Calculated properties

When YInO<sub>3</sub> (space group Pnma, no. 62) is calculated with GAM (remark: doubtful: it includes the strain energy of another functional's geometry), the formation energy is -2.21 eV/atom. When Sc<sub>2</sub>OSeF<sub>2</sub> (space group R-3m, no. 166) is calculated with MVS, the theoretical band gap is 2.08 eV. When 2H-MoTe2 (space group P63/mmc) is calculated with PBEsol+DMFT, the largest lasting moment of a d shell in the paramagnet is 0.000 μB and the largest instantaneous moment of a d shell is 1.793 μB. We ran rev-vdW-DF2 on In2BNP2 (space group Cm) and found that its density of states within about 0.2 eV of the Fermi level is 0.050 states/eV per atom. We ran PBEsol on LaAg2HgSi (space group I4mm) and found that its lowest optical phonon at the zone centre (negative if imaginary) is 44.95 cm⁻¹. When Hg<sub>2</sub>Mg<sub>3</sub>ZnS<sub>4</sub>Se<sub>2</sub> (space group Pm, no. 6) is calculated with MACE-MPA-0+D3(BJ) (machine-learned potential), the transverse speed of sound in a polycrystal is 1.734 km/s and the elastic Debye temperature is 201.7 K. When Mg<sub>2</sub>Zn<sub>2</sub>S<sub>3</sub>Te (space group Amm2, no. 38) (pressure: 4 GPa) is calculated with BLYP, the theoretical band gap is 1.20 eV. We ran r2SCAN on Ga<sub>2</sub>Al<sub>3</sub>P<sub>3</sub>As<sub>2</sub> (space group R3m, no. 160) and found that its formation energy is -0.61 eV/atom. When Mg<sub>2</sub>ZnC<sub>3</sub>N<sub>6</sub> (space group C2/m, no. 12) (pressure: 16 GPa) is calculated with r2SCAN, the volume is 9.3 Å³/atom. We ran HSEsol on 3R-WS<sub>2</sub> (space group R3m, no. 160) (pressure: 1 GPa) and found that its theoretical band gap is 1.45 eV. Experimentally, WS2 (3R, R3m) at ambient pressure has an optical gap of 2.07 eV. We ran vdW-DF-cx on MgY<sub>2</sub>GeN<sub>4</sub> (space group I-42m, no. 121) and found that its shear modulus (Hill average) is 21.84 GPa, its Young's modulus (Hill average) is 61.02 GPa, its elastic constant C11 is 168.2 GPa, its elastic constant C12 is 94.26 GPa and its elastic constant C13 is 109.4 GPa. When AlB<sub>5</sub>P<sub>5</sub>As (space group Pm, no. 6) (uniaxially strained by +2% along [010], zero transverse strain) is calculated with r2SCAN, the lowest optical phonon at the zone centre (negative if imaginary) is 78.94 cm⁻¹. We ran SCAN+rVV10 on Hf<sub>2</sub>NbBi (space group P4/mmm, no. 123) and found that its density of states within about 0.2 eV of the Fermi level is 0.610 states/eV per atom and its mean Fermi velocity is 4.604 10⁵ m/s. When HfPtPdCu (space group I-4m2, no. 119) is calculated with r²SCAN+rVV10, the volume is 15.2 Å³/atom. When Ca<sub>4</sub>Mn<sub>4</sub>Sn<sub>3</sub>Ge (space group I4mm, no. 107) is calculated with r2SCAN (remark: not the ground state), the theoretical band gap is 0.00 eV. We ran optB86b-vdW on Pb4SSe2Te (space group Pmm2) (remark: doubtful: the gap is so narrow that the bands may be inverted) and found that its electron effective mass is 0.15 m_e. We ran PBE0 on cubic antiperovskite Sr<sub>3</sub>SnO and found that its theoretical band gap is 0.85 eV. When gamma-MoC (space group P-6m2) (+1% biaxial strain in the (0001) plane) is calculated with TM, the density of states within about 0.2 eV of the Fermi level is 0.212 states/eV per atom, the mean Fermi velocity is 5.587 10⁵ m/s, the energy relative to the unstrained cell is 4.853 meV/atom and the mean in-plane stress, positive in tension is 7.528 GPa. We ran PBEsol on ZrO<sub>2</sub> (space group Pbca, no. 61) and found that its volume is 13.2 Å³/atom. In the lab, ZrO2 (P21/c) shows a volume of 11.70 Å³/atom (diffraction). We ran PBEsol on K<sub>2</sub>AlTlI<sub>6</sub> (space group R3, no. 146) and found that its static dielectric constant is 11.3. We ran PBEsol on Pt<sub>4</sub>Ni<sub>3</sub>PdSi<sub>4</sub> (space group I-42m, no. 121) and found that its longitudinal speed of sound in a polycrystal is 5.057 km/s, its transverse speed of sound in a polycrystal is 2.338 km/s and its elastic Debye temperature is 333.5 K. When KSbO<sub>2</sub> (space group C2/c, no. 15) is calculated with TPSS (remark: doubtful: it includes the strain energy of another functional's geometry), the formation energy is -1.58 eV/atom. We ran HSE06 on RhZn<sub>2</sub>Al (space group I-4m2, no. 119) and found that its theoretical band gap is 0.00 eV. We ran HSE06 on Mg2Hg2S3Se (space group P3m1) and found that its theoretical band gap is 1.16 eV.